First-principles data

orthorhombic In4Ba5Te4S7 in No. 44 (r2SCAN+rVV10 optimized structure) was studied in HSE06 with spin-orbit coupling, where its computed band-gap energy equals 1.96 eV. As measured, it has a band gap of 2.13 eV (optical absorption edge).